According to r2SCAN, the (110) surface plane of Heusler Ni2MnSn (slab thickness = 6.3 Å) (remark: doubtful: it includes the strain energy of another functional's geometry) has a specific surface energy of 1.29 J m⁻².

Experimentally, ZnTe (P63mc) has a band gap of 2.3 eV (nanostructure, micro-photoluminescence of single nanowires at room temperature). At the HSE06@PBE level, wurtzite ZnTe shows a calculated energy gap of 2.23 eV.

At the PBEsol level, InCu3O2 (R-3m) (remark: doubtful) shows a lattice constant a of 5.745 Å.

According to PET-MAD-S 1.6 (machine-learned potential), orthorhombic HfZr3C3N (Amm2, no. 38) has a bulk modulus of 216 GPa.

At the PBE level, hexagonal Mg3Al (P63/mmc, no. 194) shows a mean density of states in a window of roughly ±0.4 eV centred on EF of 0.430 states/eV per atom and a maximum zone-centre vibrational frequency of the computational cell of 277.7 cm-1.

At the PBE+D4 level, the (110) surface plane of fluorite-type Al2Cu (slab thickness = 6.1 Å) (remark: doubtful: it includes the strain energy of another functional's geometry) shows a specific surface energy of 1.66 J m⁻².

According to PBE, the (010) surface plane of orthorhombic ZrTiN (Cmmm, no. 65) (slab thickness = 11.5 Å) has a mean density of states in a window of roughly ±0.2 eV centred on EF of 0.906 states/eV per atom.

At the PBEsol level, Fe8Co4Ni3Pd (Pmm2) shows a ρ of 9.041 g/cm³, a mean nearest-neighbour distance of 2.457 Å, a lattice constant a of 3.503 Å, a cell parameter along the b axis of 5.027 Å, a unit-cell parameter c of 10.07 Å and an average distance between Ni and its 12 nearest neighbours of 2.504 Å.

According to LDA, Li3Ga2AlO6 (C2/m) has a lowest optical-branch frequency at the BZ center (negative for an imaginary mode) of 162.9 cm-1.

At the MACE-MPA-0 (machine-learned potential) level, cubic ordered Al0.25In0.75N (Pm-3m, no. 221) shows a heat of formation of 0.04 eV per atom.

At the PBEsol level, a neutral Mo vacancy in NbMoGe4 (Pmc21) (24-atom cell) shows a mean density of states in a window of roughly ±0.4 eV centred on EF of 0.432 states/eV per atom.

Experiment gives TaS2 (P-3m1) a = 3.366, c = 5.898 Å (powder XRD refinement) and a density of 7.1 g/cm³ (1s, pycnometry). At the r²SCAN+D3(BJ) level, 1T-TaS2 shows a lattice constant a of 3.362 Å, a unit-cell parameter c of 5.926 Å, a ρ of 7.015 g/cm³, a mean nearest-neighbour distance of 2.464 Å and an average layer spacing d_avg of 5.926 Å.

According to r2SCAN, Al substituting for Ge (site 3 of 6) in Ge6Si (C2/m) (1 in 36) (remark: doubtful) has a ΔE_sub of 0.25 eV.

At the PBEsol level, a neutral vacancy on the aluminum sublattice (V_Al) (site 2 of 2) in rhombohedral Y2AlN3 (R3, no. 146) (24-atom cell, μi = μi(pure element)) shows a defect formation energy of 7.61 eV.

At the r²SCAN+D3(BJ) level, a 2D slab of hexagonal InS (P63/mmc, no. 194) (1-layer slab) shows a directional harmonic mean hole mass ⟨1/mh*⟩⁻¹ of 4.129 m₀.

At the r2SCAN level, trigonal InAl2P3 (P3m1, no. 156) shows a mean atomic volume of 22.2 Å^3/atom.

At the PBE level, a (010) film of NbWSi4 (about 12 Å thick ({001} on the underlying tetragonal axes)) shows a mean density of states in a window of roughly ±0.2 eV centred on EF of 0.449 states/eV per atom.

At the BLYP level, the (001) surface plane of C54 TiSi2 (slab thickness = 10.6 Å) shows a mean density of states in a window of roughly ±0.2 eV centred on EF of 0.588 states/eV per atom.

According to PBE+D3(BJ), a neutral vacancy on the molybdenum sublattice (V_Mo) (next to 6 S) in trigonal ordered MoS1.5Se0.5 (P-3m1, no. 164) (supercell of 36 atoms) has an average outward movement of the atoms coordinating the defect site of 0.049 Å and a greatest distance moved by any host atom of 0.082 Å.

In experiments on bulk W0.5Mo0.5S2 (alloy, P63/mmc), the smallest direct gap is 1.85 eV (photoluminescence). According to PBE0@PBE, a 2D slab of monoclinic ordered W0.5Mo0.5S2 (C2/m, no. 12) (2-layer) has a calculated minimum direct band gap of 2.853 eV.

At the PBE level, a neutral vacancy on the chlorine sublattice (V_Cl) in hexagonal perovskite RbNiCl3 (supercell of 30 atoms) shows a total spin magnetic moment of the cell of 11 μ_B and a maximum atom-resolved spin moment of 1.475 μ_B.

According to PBE, tungsten-site manganese (Mn_W) (site 1 of 2) in monoclinic ordered W0.75Mo0.25Si2 (P2/m, no. 10) (1 out of 6) has a mean density of states in a window of roughly ±0.4 eV centred on EF of 0.170 states/eV per atom, a spin polarisation near the Fermi level of 25.63 %, a total spin magnetic moment of the cell of 0.875 μ_B and a maximum atom-resolved spin moment of 1.042 μ_B.

At the PBEsol level, a neutral vacancy on the aluminum sublattice (V_Al) (site 3 of 6) in trigonal Al3As2Sb (P3m1, no. 156) (supercell of 48 atoms) shows a calculated occupied-unoccupied gap of 0.000 eV.

At the WC level, a neutral K vacancy in K2SbNbO6 (Pmm2) (40-atom cell, from the pure elements) (remark: doubtful: it includes the strain energy of another functional's geometry) shows a defect formation energy of 4.93 eV.

According to TPSS, rhombohedral ordered Cd0.75Mg0.25Se (R-3m, no. 166) has a mean density of states in a window of roughly ±0.4 eV centred on EF of 0.183 states/eV per atom.

When Ta (Im-3m) is measured, the mean surface energy is 2.5 J/m² (solid at melting point). According to PBE, the (111) surface plane of cubic Ta (Im-3m, no. 229) (slab thickness = 9.6 Å) has a specific surface energy of 2.74 J m⁻².

According to LDA, a neutral Co vacancy in B20 CoGe (P213) (32-atom cell, Co-rich) (remark: doubtful: it includes the strain energy of another functional's geometry) has a defect formation energy of 0.94 eV.

At the vdW-DF2 level, a 2D slab of GeSb2Se4 (remark: doubtful) shows an E_vac − E_CBM of 4.82 eV.

At the PBE+D3(BJ) level, a sheet of VPt2Se6 (C2/m) (2 layers) (remark: doubtful: the cells may differ in a second way, such as a distortion that only some of them made, so their differences needn't come from the stated change) shows an E_vac − E_CBM of 4.76 eV.

At the PBEsol level, yttrium-site hafnium (Hf_Y) in trigonal YCuZnP2 (P3m1, no. 156) (1 out of 6) shows a ΔE_sub of 1.60 eV.

According to PBE+D3(BJ), neutral interstitial hydrogen (H_i) in trigonal ordered In0.25Ga0.75Se0.75S0.25 (P3m1, no. 156) (32-atom cell, μi = μi(pure element)) has a defect formation energy of 1.46 eV.

According to MACE-MPA-0 (machine-learned potential), a neutral Hf vacancy in MgHfO3 (R3c) (40-atom cell, from the pure elements) has a defect formation energy of 15.84 eV.